Simulation summary

Calculations on the (0001) facet of rhombohedral perovskite BiAlO3 with r2SCAN+rVV10 yield a γ_surf of 1.45 J m⁻².
Calculations on Ge1 Ni1 Sr1 in Pnma with r²SCAN yield a compression modulus of 52 GPa.
Calculations on the (10-11) facet of Mg1 O1 Sc2 in P63/mmc with r²SCAN yield a γ_surf of 1.18 J m⁻².
Calculations on Dy1 K1 Se2 in R-3m with r2SCAN+rVV10 yield a degree of elongation of the equilibrium particle shape of 1, a Wulff shape flatness of 1.02, a relative area of the most exposed facet family in the Wulff construction of 83 %, a Wulff-averaged surface energy of 0.52 J m⁻², an E_form (5 nm NP) of -1.929 eV atom⁻¹ and a particle sphericity from the Wulff construction of 0.84.
Calculations on the neutral V_La defect in Ge1 La1 Rh1 in P21/c (La-rich) with r²SCAN yield a ΔE_f of 3.42 eV.
Calculations on the (20-25) facet of Au2 Cd3 in R-3m with r²SCAN yield a γ_surf of 0.65 J m⁻².
Calculations on the He_i defect in N7 Zr8 in C2/m with r²SCAN yield an interstitial helium binding energy of -3.18 eV, a lattice volume expansion due to a single helium interstitial of 4.0 Å^3 and a He-induced change in net cell magnetic moment (one atom added) of 0.00 μ_B.
With r2SCAN+rVV10, we obtain for AuIn2 in Fm-3m a compression modulus of 76 GPa.
With r²SCAN, we obtain for the neutral V_Pt defect in Ba3 Pt2 Zn1 in Pnma (Pt-rich) a ΔE_f of 2.07 eV.
With the study of a defect in HSE06 (with r2SCAN's lattice and size correction), we obtain for the Mn_Al defect in strontium thioaluminate in Fddd a HSE06 donor charge transition level below the conduction band minimum of 4.17 eV, a defect acceptor ionization energy E_A − E_V calculated with HSE06 of 1.39 eV and a HSE06 ionization energy of the deepest defect level, measured from the nearer band edge of 1.39 eV.
With HSE06+D3, we obtain for aluminum monotelluride in P63/mmc an enthalpy of formation of -0.39 eV atom⁻¹.
With DD-r2SCANH with spin-orbit coupling, we obtain for Al15 Mg24 N32 Sb1 in P1 a theoretical energy band gap of 3.14 eV.
Calculations on NaLiBeF4 in Pnma with r²SCAN yield a shear modulus G of 25 GPa and an E of 63 GPa.
With r²SCAN, we obtain for Fe4 Mn3 in I4/mmm (remark: the magnetic order is undecided) a highest magnetic moment on any atom of 3.50 μ_B, a μ_0M_s of 0.50 T, a modulus of the electron spin polarization P(E_F) of 3 % and a ferromagnetic stabilization energy relative to the lowest competing magnetic order of -91 meV per magnetic atom.
With r2SCANh, we obtain for stannite Cu2CdSnS4 in I-42m a theoretical energy band gap of 0.98 eV. In experiments on it, the band gap is 1.38 eV.
With r²SCAN, we obtain for Al1 K1 Se2 in I4/mcm an average volume per atom of 26.2 Å^3/atom.
Calculations on Nb2GeC MAX phase in P63/mmc with r²SCAN yield a crystal density of 7.82 g/cc, an E_hull (compound itself excluded from the hull) of -8 meV per atom, an E_coh per atom of 6.67 eV atom⁻¹ and a density of states at the Fermi level of 0.33 per eV per atom. In the lab, it shows a density of 7.7 g/cm³ (theoretical density from lattice parameters).
With r²SCAN, we obtain for Bi1 Pt1 S1 in P213 an average volume per atom of 21.4 Å^3/atom.
Calculations on the O_i defect in Si4 Zr5 in P41212 with r²SCAN yield an interstitial oxygen binding energy of 3.52 eV, a lattice volume expansion due to a single oxygen interstitial of 7.7 Å^3 and an O-induced change in net cell magnetic moment (one atom added) of 0.00 μ_B.
Calculations on Cd1 In1 Sb1 Te1 in R3m with HSE06 with spin-orbit coupling where it matters, at 300 K yield a HSE06 density-of-states hole mass m_dh of 0.26 mₑ.
With r²SCAN, we obtain for Li7Pb2 in P-3m1 a magnetic moment per atom of 0.00 Bohr magnetons per atom.
Calculations on the (101) facet of As4 Hg1 Mg1 Si2 in I-4 with r²SCAN (remark: may be polar) yield a γ_surf of 0.75 J m⁻².
With HSE06+D3, we obtain for Bi1 Te3 Tm1 in R3m an average volume per atom of 31.5 Å^3/atom.
With DFT-LDA, we obtain for Hf3 N1 Sn1 in Cmcm a shear modulus G of 60 GPa and an E of 161 GPa.
Calculations on Cu3Sn in P63/mmc with r²SCAN yield an enthalpy of formation of 0.03 eV atom⁻¹. Experimentally, Cu3Sn (phase not stated) has a formation enthalpy of -30.1 kJ/mol, or -0.0781 eV/atom.
With RPBE, we obtain for the (010) facet of Al2 Fe3 V1 in Cmmm an E_ad of O using RPBE of -1.393 eV.
With r²SCAN, we obtain for Al1 Gd1 Si1 in I41md a highest magnetic moment on any atom of 7.16 μ_B, a μ_0M_s of 0.00 T, a modulus of the electron spin polarization P(E_F) of 0.00 % and a ferromagnetic stabilization energy relative to the lowest competing magnetic order of -31 meV per magnetic atom.
With r2SCAN+rVV10, we obtain for C4 Nb5 Ta1 in C2/m an enthalpy of formation of -0.63 eV atom⁻¹.
With r2SCANh, we obtain for Cd2 Mg1 Se4 Zn1 in I-4 an average volume per atom of 26.5 Å^3/atom.
With the study of doping limits (r2SCAN+rVV10, against HSE06's band edges), we obtain for Cu2MgSiTe3S in Cm an n-type pinning energy below the CBM of 0.985 eV and a p-type doping limit above the VBM of -0.14 eV.
With r²SCAN, we obtain for RbNdZnSe3 in Cmcm an average volume per atom of 30.4 Å^3/atom.
With r²SCAN, we obtain for Mn1 Sb3 in Im-3 an average volume per atom of 27.9 Å^3/atom.